First-principles data

CuInMn<sub>2</sub>O<sub>6</sub> (space group C2/c, no. 15) by PBE+U → ΔE<sub>f</sub> -1.7 eV atom⁻¹
W4S7Te (space group Cm), +0.8% uniaxial strain along [100] by GFN1-xTB (tight binding) → average electron effective mass 0.85 mₑ
RuNi3Cu2Al4 (space group P3m1) by AM05 → computed E<sub>gap</sub> 0.0 eV
YAlN2 (space group Ima2) by mBJ → average electron effective mass 0.35 mₑ
In<sub>3</sub>GaO<sub>6</sub> (space group R3, no. 146), +1.6% biaxial strain in the (10-10) plane by PBEsol (remark: doubtful) → hole effective mass m<sub>h</sub>* harmonically averaged over directions 1.483 mₑ
Ag<sub>2</sub>ZnPbS<sub>4</sub> (space group I-42m, no. 121) by SevenNet-0 (machine-learned potential) (remark: without LO-TO splitting) → top zone-centre optical mode 258 cm⁻¹
SnWO5 (space group Pm), +1.6% biaxial strain in the (001) plane, other dimensions held by SevenNet-l3i5 (machine-learned potential) → total energy per atom referenced to zero strain 9.181 meV per atom, mean in-plane stress (negative in compression) 6.181 GPa
SnSe, isolated sheet, +1% biaxial strain in its plane by WC → computed minimum direct band gap 0.801 eV
Ga<sub>2</sub>Al<sub>4</sub>As<sub>3</sub>Sb<sub>3</sub> (space group Cm, no. 8), +1.5% biaxial strain in the (100) plane by mBJ → average electron effective mass 0.15 mₑ
alpha-Al2O3 (space group R-3c), -2.4% biaxial strain in the (0001) plane by GW (G0W0@PBE) → computed E<sub>gap</sub> 9.1 eV [experiment: unstrained Al2O3 (alpha (corundum), R-3c): optical gap = 8.7 eV (optical absorption)]
MgZnO<sub>2</sub> (space group P3m1, no. 156) by HSE06@PBE → computed minimum direct band gap 3.306 eV [experiment: MgZnO2 (alloy, P63mc): band gap = 4.5 eV (film)]
orthorhombic Al2YLuO6 (space group #44) by MACE-MPA-0 (machine-learned potential) → B<sub>0</sub> 179 GPa
Y<sub>3</sub>Sc<sub>2</sub>InN<sub>6</sub> (space group P2/m, no. 10), -1.5% uniaxial strain along [100] by PBE → hole effective mass m<sub>h</sub>* harmonically averaged over directions 0.483 mₑ, total energy per atom referenced to zero strain 2.723 meV per atom, uniaxial normal stress (compression negative) -4.277 GPa
NaInI<sub>2</sub>O<sub>6</sub> (space group Pc, no. 7), +1.5% biaxial strain in the (001) plane, other dimensions held by PBEsol (remark: doubtful) → average electron effective mass 1.20 mₑ
Y<sub>2</sub>BiO<sub>2</sub> (space group I4/mmm, no. 139), +1.5% biaxial strain in the (001) plane by r2SCAN (remark: without LO-TO splitting) → top zone-centre optical mode 517 cm⁻¹
InAlN<sub>2</sub> (space group P3m1, no. 156) by PBE → volume 13 Å³/atom
Ag<sub>2</sub>Cd (space group I4/mmm, no. 139) by PBE → computed E<sub>gap</sub> 0.0 eV
Mg3Sb2 (space group P-3m1) by PBEsol → volume 26 Å³/atom [experiment: volume = 26.18 Å³/atom (diffraction)]
cubic BaZrO<sub>3</sub> by r2SCAN → density 6.170 g/cc, mean NN distance 2.277 angstrom, lattice constant a 4.206 angstrom, average nearest-neighbor distance at the 6-coordinate Zr site 2.103 angstrom [experiment: density = 6.26 g/cm³ (cubic, theoretical (X-ray) density), a = 4.192 Å (cubic perovskite)]
AgGaSe<sub>2</sub> (space group I-42d, no. 122), on the lattice of AgGaS2 by PBE → computed E<sub>gap</sub> 0.6 eV [experiment: unstrained AgGaSe2 (I-42d): band gap = 1.8 eV]
PtAlPb (space group Imma) by SCAN → average DOS within approximately ±0.2 eV of the Fermi level 0.242 states/eV per atom
LiAgCO<sub>3</sub> (space group P1, no. 1), P1 order with 67% unlike pairs by PBEsol+D3 (remark: doubtful: it relaxed to a cell whose proportions differ from the given one's by over 8%) → ΔE<sub>f</sub> -1.3 eV atom⁻¹
Ga<sub>3</sub>Al<sub>2</sub>As<sub>4</sub>Bi (space group R3m, no. 160) by r2SCAN+D4 → volume 24 Å³/atom
AlP (space group Pa-3, no. 205) by LDA → average electron effective mass 0.19 mₑ
TeSe<sub>3</sub> (space group P4/mmm, no. 123), -0.8% uniaxial strain along [001] by r2SCAN → volume 25 Å³/atom
NaNO2 (space group Imm2), +2% uniaxial strain along [010] by HSE06@PBE → computed E<sub>gap</sub> 4.4 eV [experiment: unstrained NaNO2 (Imm2): optical gap = 3.22 eV (77 K, optical absorption onset)]
orthorhombic tridymite (SiO2) (space group C2221), -1% biaxial strain in the (001) plane by non-SCC DFTB (tight binding) (remark: without LO-TO splitting) → top zone-centre optical mode 1241 cm⁻¹ [experiment: unstrained SiO2 (P42/mnm): highest zone-centre phonon = 966.2 cm⁻¹ (Raman)]
TaRe2 (space group I4/mmm) by PW91 → average DOS within approximately ±0.2 eV of the Fermi level 0.675 states/eV per atom, average electron speed at the Fermi level 6.423 10⁵ m/s
cubic perovskite CsPbF<sub>3</sub> by PBEsol → ΔE<sub>f</sub> -2.5 eV atom⁻¹
SnCuO<sub>2</sub> (space group P4mm, no. 99) by r2SCAN+D3(BJ) → density 5.611 g/cc, mean NN distance 2.003 angstrom, lattice constant a 3.788 angstrom, c-axis length 4.418 angstrom, average nearest-neighbor distance at the 4-coordinate Cu site 1.928 angstrom
cubic BaSnO<sub>3</sub> (space group Pm-3m, no. 221) by PBEsol → modulus of rigidity (Hill average) 92.38 GPa, isotropic Young's modulus in the Voigt–Reuss–Hill (VRH) scheme 221.8 GPa, elastic constant C<sub>11</sub> 243.5 GPa, elastic constant C<sub>12</sub> 63.33 GPa, elastic constant C<sub>44</sub> 93.93 GPa [experiment: shear modulus = 99.9 GPa (ceramic, 298 K, 95% dense), Young's modulus = 244 GPa (ceramic, 298 K, 95% dense)]
Hf<sub>2</sub>NbMoC<sub>4</sub> (space group R3m, no. 160) by LDA → computed E<sub>gap</sub> 0.0 eV